Crystal	Space group	lab value	Functional	Atomic volume [Å³ per atom]
orthorhombic Se (selenium)	#55	Se (P21/c): volume 30.13 Å³/atom (diffraction)	DFT (LDA)	21